Calculated properties

compound, symmetry, case, functional, remark, result, experimental value
AgGeP, "R3m, #160", -, GGA-PBEsol, without LO-TO splitting, top optical phonon 431 cm-1, -
Mg2TeO5, Cmcm, -, r2SCAN meta-GGA, -, volume 12.2 Å³/atom, -
ZrSiC2, "P6_3mc, #186", -, GGA-PBEsol, doubtful, mean electronic relative permittivity 16.15; long-wavelength refractive index (mean over directions) 4.019, -
AuNi3Ca2, "R-3m, #166", -, PBEsol+DMFT, -, largest lasting moment of a d shell in the paramagnet 0.127 μB; largest instantaneous moment of a d shell 0.943 μB; mass enhancement of the quasiparticles 1.488, -
Be4TeS3, "Pm, #6", -, HSE06+D3, -, volume 17.9 Å³/atom, -
Pt4HfSe9Te, "P3m1, #156", "+2.4% (0001) biaxial strain, out-of-plane dimension fixed", r2SCAN+D3(BJ), -, "density of states within about 0.4 eV of the Fermi level 0.221 states/eV per atom; energy relative to the unstrained cell 15.57 meV/atom; mean in-plane stress, positive in tension 4.341 GPa", -
BiMg4SbN6, "Cm, #8", -, r2SCAN+D3(BJ), -, mean electron mass 0.23 m_e, -
beta-trisilicon tetranitride, -, P = 9 GPa, PET-MAD-S 1.6 (machine-learned potential), -, volume 10.0 Å³/atom, "Si3N4 (P63/m) at ambient pressure: volume = 10.39 Å³/atom (200 K, diffraction)"
Cu2Sc2Ba3O5S2, "I4/mmm, #139", -, GAM, -, mean electron mass 0.49 m_e, -
GaH3 (gallium(III) hydride), "Immm, #71", in the unit cell of AlH3, r2SCAN+D3(BJ), -, density of states within about 0.2 eV of the Fermi level 0.095 states/eV per atom, -
In2ZnS2Se2, "P1, #1", -, r2SCAN meta-GGA, -, calculated band gap 1.68 eV, -
Hf3SiO8, "I-42m, #121", -, r2SCAN meta-GGA, -, volume 10.6 Å³/atom, -
Sr2Ca2Zn2P2BiSb, "Cm, #8", -, PET-OMAD-S (machine-learned potential), -, energy of formation -0.88 eV/atom, -
GaAuHf, "P-6m2, #187", -, PET-OMat-S (machine-learned potential), doubtful: the cell's symmetry or starting geometry may have kept it from a lower structure, volume 18.2 Å³/atom, -
Ti3Nb2HfN6, "P312, #149", in the unit cell of HfNb2Mo3N6, r2SCAN meta-GGA, -, density of states within about 0.4 eV of the Fermi level 0.501 states/eV per atom, -
AlSc3N4, "Pm-3m, #221", -, GGA-PBEsol, without LO-TO splitting, top optical phonon 560 cm-1, -
Hf2Co3Al, Cmmm, -, PET-OMat-S (machine-learned potential), without LO-TO splitting, top optical phonon 296 cm-1, -
CaHOF, "R3m, #160", "+1.6% (0001) biaxial strain, out-of-plane dimension fixed", GGA-PBEsol, -, "energy relative to the unstrained cell 2.973 meV/atom; mean in-plane stress, positive in tension 2.163 GPa", -
SnIn2ZnO6, "R3, #146", "ε = +2.4% along [0001], all other strain components zero", HSE06 hybrid DFT, -, calculated band gap 2.85 eV, -
AlZn2AgS4, "I-42m, #121", -, GGA-PBEsol, -, elastic constant C33 99.55 GPa; elastic constant C44 38.24 GPa; Poisson's ratio (Hill average) 0.338; longitudinal speed of sound in a polycrystal 5.288 km/s; transverse speed of sound in a polycrystal 2.616 km/s; elastic Debye temperature 322.4 K, -
Al2GaAs2Sb, "Cm, #8", -, GGA-PBEsol, without LO-TO splitting, top optical phonon 351 cm-1, -
Sc4YN5, I4/m, -, PET-OMAD-S (machine-learned potential), without LO-TO splitting, top optical phonon 577 cm-1, -
Mn3HgSTe3, "Amm2, #38", -, vdW-DF2, not the ground state, volume 33.0 Å³/atom, -
MgCdInBi, Pmmm, -, mBEEF, -, volume 24.9 Å³/atom, -
Zn2CuGe, "P6_3/mmc, #194", -, SevenNet-l3i5 (machine-learned potential), -, lowest optical phonon at the zone centre (negative if imaginary) 35.77 cm⁻¹, -
ZnPtSr2, "R3m, #160", -, PET-OMAD-S (machine-learned potential), without LO-TO splitting, top optical phonon 196 cm-1, -
PtS2Cl2, "C2/m, #12", -, rVV10, -, bulk modulus 39 GPa, -
AlInBaGe2, "P3m1, #156", -, GGA-PBEsol, -, bulk modulus 50 GPa, -
In4GaN5, I-4, -, PBEsol0+SOC, -, calculated smallest direct gap 1.587 eV, "Ga0.2In0.8N (alloy, P63mc): band gap = 0.98 eV (film, 10 K, photoluminescence)"
TaSbV2O10, Amm2, -, evGW0@r2SCAN, -, calculated smallest direct gap 3.976 eV, -
MoTa2AsP2, "Amm2, #38", -, GGA-PBEsol, -, bulk modulus 210 GPa, -
MgIn4As4Se, R3m, -, PET-OMAD-S+D3(BJ) (machine-learned potential), -, volume 27.1 Å³/atom, -